How well do first-principles methods describe Na2Ti3Cl8 (R3m)?

Lattice constant a: calculated: r²SCAN 6.891 Å | measured: 6.991 Å (diffraction)
Lattice constant c: calculated: r²SCAN 20.31 Å | measured: 20.311 Å (diffraction)
Volume: calculated: r²SCAN 21.42 Å³/atom; GGA-PBEsol 20.92 Å³/atom; PET-MAD-S 1.6 (machine-learned potential) 21.87 Å³/atom; r2SCAN+rVV10 21.34 Å³/atom; GGA-PBE 22.2 Å³/atom | measured: 22.04 Å³/atom (diffraction)